Calculated properties

compound, space group, method, result, observed
CsH2PO2, Pnma, r2SCAN, slope of wavenumber versus pressure for the highest mode at the Brillouin zone centre 26.77 cm⁻¹ per GPa; Grüneisen constant of the highest-wavenumber vibration at the Brillouin zone centre 0.12; dω/dP of the highest Raman-active mode 26.77 cm⁻¹ per GPa; lowest Grüneisen coefficient of Brillouin-zone-centre vibrations with frequencies exceeding 50 cm⁻¹ -0.24; bulk modulus under hydrostatic pressure 11 GPa, -
Sc2GeTe4, R-3m, r2SCAN+rVV10, slope of wavenumber versus pressure for the highest mode at the Brillouin zone centre 5.31 cm⁻¹ per GPa; Grüneisen constant of the highest-wavenumber vibration at the Brillouin zone centre 0.70; dω/dP of the highest Raman-active mode 5.31 cm⁻¹ per GPa; lowest Grüneisen coefficient of Brillouin-zone-centre vibrations with frequencies exceeding 50 cm⁻¹ 0.70; bulk modulus under hydrostatic pressure 33 GPa; maximum zone-center phonon frequency without the nonanalytic correction 250 cm-1, -
tetracalcium trialuminate (Ca4Al6O13), I-43m, r2SCAN, slope of wavenumber versus pressure for the highest mode at the Brillouin zone centre 6.03 cm⁻¹ per GPa; Grüneisen constant of the highest-wavenumber vibration at the Brillouin zone centre 0.70; dω/dP of the highest Raman-active mode 5.44 cm⁻¹ per GPa; lowest Grüneisen coefficient of Brillouin-zone-centre vibrations with frequencies exceeding 50 cm⁻¹ -9.93; bulk modulus under hydrostatic pressure 101 GPa; maximum zone-center phonon frequency without the nonanalytic correction 868 cm-1, -
Sc2Rh3Ge5, C2/c, PBEsol, slope of wavenumber versus pressure for the highest mode at the Brillouin zone centre 4.16 cm⁻¹ per GPa; Grüneisen constant of the highest-wavenumber vibration at the Brillouin zone centre 1.77; dω/dP of the highest Raman-active mode 4.30 cm⁻¹ per GPa; lowest Grüneisen coefficient of Brillouin-zone-centre vibrations with frequencies exceeding 50 cm⁻¹ -0.81; bulk modulus under hydrostatic pressure 139 GPa; maximum zone-center phonon frequency without the nonanalytic correction 328 cm-1, -
ThTaC2, Pnma, r2SCAN, slope of wavenumber versus pressure for the highest mode at the Brillouin zone centre 3.89 cm⁻¹ per GPa; Grüneisen constant of the highest-wavenumber vibration at the Brillouin zone centre 1.26; dω/dP of the highest Raman-active mode 3.89 cm⁻¹ per GPa; lowest Grüneisen coefficient of Brillouin-zone-centre vibrations with frequencies exceeding 50 cm⁻¹ 0.81; bulk modulus under hydrostatic pressure 210 GPa, -
YRuGa2, Pnma, r2SCAN, slope of wavenumber versus pressure for the highest mode at the Brillouin zone centre 3.85 cm⁻¹ per GPa; Grüneisen constant of the highest-wavenumber vibration at the Brillouin zone centre 1.65; dω/dP of the highest Raman-active mode 3.85 cm⁻¹ per GPa; lowest Grüneisen coefficient of Brillouin-zone-centre vibrations with frequencies exceeding 50 cm⁻¹ -1.76; bulk modulus under hydrostatic pressure 117 GPa; maximum zone-center phonon frequency without the nonanalytic correction 273 cm-1, -
YGe3, Cmcm, r2SCAN, slope of wavenumber versus pressure for the highest mode at the Brillouin zone centre 3.51 cm⁻¹ per GPa; Grüneisen constant of the highest-wavenumber vibration at the Brillouin zone centre 1.10; dω/dP of the highest Raman-active mode 3.51 cm⁻¹ per GPa; lowest Grüneisen coefficient of Brillouin-zone-centre vibrations with frequencies exceeding 50 cm⁻¹ 0.86; bulk modulus under hydrostatic pressure 80 GPa, -
PbZrO4, P2/c, r2SCAN, slope of wavenumber versus pressure for the highest mode at the Brillouin zone centre 5.92 cm⁻¹ per GPa; Grüneisen constant of the highest-wavenumber vibration at the Brillouin zone centre 1.24; ∂ω/∂P (highest-energy Raman-active phonon) 5.92 cm⁻¹ per GPa; lowest Grüneisen coefficient of Brillouin-zone-centre vibrations with frequencies exceeding 50 cm⁻¹ -6.00; bulk modulus under hydrostatic pressure 146 GPa; maximum zone-center phonon frequency without the nonanalytic correction 693 cm-1, -
Zr5Ge2Sb2, Cmcm, r2SCAN+rVV10, slope of wavenumber versus pressure for the highest mode at the Brillouin zone centre 3.26 cm⁻¹ per GPa; Grüneisen constant of the highest-wavenumber vibration at the Brillouin zone centre 1.46; dω/dP of the highest Raman-active mode 3.39 cm⁻¹ per GPa; lowest Grüneisen coefficient of Brillouin-zone-centre vibrations with frequencies exceeding 50 cm⁻¹ 0.87; bulk modulus under hydrostatic pressure 127 GPa; maximum zone-center phonon frequency without the nonanalytic correction 284 cm-1, -
IrGeAs, Pmn21, r2SCAN, slope of wavenumber versus pressure for the highest mode at the Brillouin zone centre 2.48 cm⁻¹ per GPa; Grüneisen constant of the highest-wavenumber vibration at the Brillouin zone centre 1.35; dω/dP of the highest Raman-active mode 2.48 cm⁻¹ per GPa; lowest Grüneisen coefficient of Brillouin-zone-centre vibrations with frequencies exceeding 50 cm⁻¹ 0.28; bulk modulus under hydrostatic pressure 165 GPa; maximum zone-center phonon frequency without the nonanalytic correction 301 cm-1, -
magnesiochromite (magnesium chromite), -, r2SCAN+U, slope of wavenumber versus pressure for the highest mode at the Brillouin zone centre 4.62 cm⁻¹ per GPa; Grüneisen constant of the highest-wavenumber vibration at the Brillouin zone centre 1.27; dω/dP of the highest Raman-active mode 4.62 cm⁻¹ per GPa; lowest Grüneisen coefficient of Brillouin-zone-centre vibrations with frequencies exceeding 50 cm⁻¹ -0.22; bulk modulus under hydrostatic pressure 187 GPa; maximum zone-center phonon frequency without the nonanalytic correction 682 cm-1, "highest zone-centre phonon 684 cm⁻¹ (single crystal, Raman)"
elpasolite Cs2NaTmCl6, -, r2SCAN, slope of wavenumber versus pressure for the highest mode at the Brillouin zone centre 13.27 cm⁻¹ per GPa; Grüneisen constant of the highest-wavenumber vibration at the Brillouin zone centre 1.01; ∂ω/∂P (highest-energy Raman-active phonon) 13.27 cm⁻¹ per GPa; lowest Grüneisen coefficient of Brillouin-zone-centre vibrations with frequencies exceeding 50 cm⁻¹ 0.33; bulk modulus under hydrostatic pressure 22 GPa; maximum zone-center phonon frequency without the nonanalytic correction 291 cm-1, -